DFT results

Q: What does PET-OMat-S (machine-learned potential) give for HgCu₂Br₂I₂ [P1, #1] (remark: without LO-TO splitting)?
A: The ω_max(Γ) is 146 cm-1.

Task: estimate the DFT (PBEsol) result for SnPb3C2Ge2 [Pmm2].
Answer: formation energy from the elements 0.9 eV per atom

Q: What does PET-OMat-S (machine-learned potential) give for TiMoCu2Ge4 [P4mm]?
A: The Hill-averaged shear modulus G_H is 51.35 GPa, the Young's modulus E in the Hill approximation is 135.3 GPa, the elastic stiffness constant C11 is 164.4 GPa, the elastic stiffness constant C12 is 120.2 GPa, the elastic stiffness constant C13 is 93.30 GPa and the elastic stiffness constant C33 is 170.1 GPa.

Task: estimate the r2SCAN meta-GGA result for AlBNP [P3m1, #156] (biaxially strained by -1.5% in the (0001) plane).
Answer: lattice constant a 3.110 angstrom, lattice parameter c 5.327 angstrom, density 3.080 g/cc, average nearest-neighbor distance 1.761 angstrom, min. P–1NN distance 1.950 angstrom and maximum first-shell bond length around phosphorus 1.950 angstrom

Task: estimate the HSE06 hybrid DFT result for Pb2CuAuO4 [P4/mmm] (on the lattice of Ba2CuAuO4).
Answer: electronic density of states near the Fermi level (within about 0.2 eV) 0.402 states/eV per atom

Q: What does HSE06 hybrid DFT give for r-boron nitride [R3m, #160] (under an applied pressure of 4.5 GPa)?
A: The theoretical energy gap is 5.2 eV.
Experimentally, BN (3-layer polytype, R3m) at ambient pressure has an optical gap of 5.95 eV (8 K, micro-photoluminescence).

Task: estimate the GW (G0W0@HSE06) result for t-lanthanum niobate (under uniaxial strain of +3% in the [001] direction).
Answer: theoretical smallest direct gap 6.631 eV
As measured, unstrained LaNbO4 (monoclinic fergusonite, C2/c) has a band gap of 4.35 eV (powder, UV-vis diffuse reflectance).

Q: What does HSE06 hybrid DFT give for Nb2Mo3Al [R-3m]?
A: The frequency of the lowest Γ-point optical mode (negative values denote imaginary frequencies) is 149.9 cm-1.

Task: estimate the BLYP result for AuPN₂ [I-42d, #122].
Answer: formation energy from the elements 0.3 eV per atom

Q: What does r2SCAN meta-GGA give for MnFe₂Ga₃ intermetallic [Cmmm, #65]?
A: The formation energy from the elements is -0.1 eV per atom.

Q: What does vdW-DF give for the tungsten phosphide W₂P₃ [P-6m2, #187]?
A: The formation energy from the elements is -0.3 eV per atom.

Q: What does rVV10 give for the tin titanium telluride Sn₂TiTe₆ [C2/m, #12]?
A: The lattice constant a is 14.77 angstrom, the unit-cell parameter b is 4.070 angstrom, the lattice parameter c is 9.586 angstrom, the density is 6.100 g/cc, the average nearest-neighbor distance is 2.904 angstrom and the cell angle beta (conventional cell) is 96.87 °.

Q: What does DFT-LDA give for CsCl-type MnRh (keeping the RhGa lattice)?
A: The electronic density of states near the Fermi level (within about 0.2 eV) is 0.817 states/eV per atom, the mean Fermi velocity ⟨v_F⟩ is 4.046 10⁵ m/s, the spin polarization around the Fermi energy is 71.42 % and the max. atomic spin moment m_s is 3.285 μ_B.
Measurements on unstrained MnRh (tetragonal CuAu (L1_0) type, P4/mmm) find an ordered moment of 2.3 μB (for Mn, 77 K, neutron diffraction).

Task: estimate the DFT (PBEsol) result for the lithium yttrium palladium silicide LiYPdSi [F-43m, #216].
Answer: reciprocal of the direction-averaged inverse hole effective mass 0.279 m_0, Hill-averaged shear modulus G_H 44.22 GPa, Young's modulus E in the Hill approximation 116.2 GPa, elastic stiffness constant C11 149.5 GPa and elastic stiffness constant C12 81.25 GPa

Task: estimate the HSE06 hybrid DFT result for the yttrium chromium gallium carbide YCr₂Ga₂C [P4/mmm, #123].
Answer: magnetization M 0.6 μ_B/atom

Q: What does r2SCAN meta-GGA give for Hg₇ZnSSe₇ [P3m1, #156] (remark: without LO-TO splitting)?
A: The ω_max(Γ) is 256 cm-1.

Q: What does DFT (PBEsol) give for the sodium silver sulfide NaAgS [P6₃/mmc, #194]?
A: The frequency of the lowest Γ-point optical mode (negative values denote imaginary frequencies) is 51.51 cm-1.

Task: estimate the r2SCAN meta-GGA result for the rubidium sodium gold phosphide RbNa₄AuP₂ [R-3m, #166].
Answer: electron effective mass m* 0.54 m_0

Q: What does HSEsol give for Ag₂SbS₃ [Imm2, #44] (remark: doubtful: it relaxed to a cell whose proportions differ from the given one's by over 8%)?
A: The V/N is 24 Å3/atom.

Task: estimate the DFT (PBEsol) result for LiAlS2 [I-42d] (remark: without LO-TO splitting).
Answer: ω_max(Γ) 436 cm-1

Q: What does r2SCAN meta-GGA give for In₄BNP₄ [R3m, #160] (keeping the Ga₄BNP₄ lattice)?
A: The electronic density of states near the Fermi level (within about 0.2 eV) is 0.031 states/eV per atom.

Task: estimate the r2SCAN meta-GGA result for Ga₃CuSb₂Se₂ [P-4m2, #115] (keeping the CuGa₃As₂Se₂ lattice).
Answer: average nearest-neighbor distance 2.417 angstrom and avg. NN distance at the Sb site (4 neighbors) 2.513 angstrom

Task: estimate the r2SCAN meta-GGA result for the copper indium aluminum telluride CuIn₄AlTe₈ [P-42m, #111].
Answer: reciprocal of the direction-averaged inverse hole effective mass 0.316 m_0

Task: estimate the r2SCAN0 result for α-zinc pyrovanadate [C2/c, #15].
Answer: theoretical smallest direct gap 5.185 eV

Task: estimate the WC result for the hafnium titanium germanide Hf₃TiGe₂ [Fmm2, #42].
Answer: V/N 18 Å3/atom

Q: What does HSE06 hybrid DFT give for the titanium sulfide Ti₂S [P6₃/mmc, #194] (keeping the Zr₂S lattice)?
A: The theoretical energy gap is 0.0 eV.
Experimentally, unstrained Ti2S (Pnnm) has a band gap of 0 eV (metallic, no gap).

Task: estimate the B3LYP result for Al₂NP [Pmc2₁, #26] (uniaxial strain ∥ [010]: -4.5%, transverse dimensions constant).
Answer: theoretical energy gap 2.2 eV

Task: estimate the PET-OMat-S (machine-learned potential) result for EuTi₂Ir₂ intermetallic [I4/mmm, #139].
Answer: Hill-averaged shear modulus G_H 40.68 GPa, Young's modulus E in the Hill approximation 110.1 GPa, elastic stiffness constant C11 176.1 GPa, elastic stiffness constant C12 110.6 GPa, elastic stiffness constant C13 94.88 GPa and elastic stiffness constant C33 174.8 GPa

Task: estimate the SCAN+rVV10 result for Ti₅Ir₃ intermetallic [P4/mmm, #123].
Answer: formation energy from the elements -0.9 eV per atom

Q: What does PET-OMat-S (machine-learned potential) give for Cd2Zn2S3Se [P3m1]?
A: The frequency of the lowest Γ-point optical mode (negative values denote imaginary frequencies) is 29.30 cm-1, the orientation-averaged phonon thermal conductivity at 300 K is 3.898 W/(m·K), the lattice thermal conductivity perpendicular to the c axis at 300 K is 4.228 W/(m·K), the phonon thermal conductivity along the c-axis at 300 K is 3.239 W/(m·K) and the isotropic average of the lattice thermal conductivity tensor at 300 K in the absence of isotopic disorder is 3.981 W/(m·K).

Task: estimate the DFT (PBEsol) result for the gold boride AuB [P-3m1, #164].
Answer: electronic density of states near the Fermi level (within about 0.2 eV) 0.367 states/eV per atom and mean Fermi velocity ⟨v_F⟩ 7.323 10⁵ m/s

Task: estimate the DFT (PBEsol) result for La₆As₃P [Cm, #8] (under uniaxial strain of +1.5% in the [100] direction).
Answer: electronic density of states near the Fermi level (within about 0.2 eV) 0.899 states/eV per atom, strain energy per atom 0.966 meV atom⁻¹ and uniaxial normal stress (compression negative) 0.587 GPa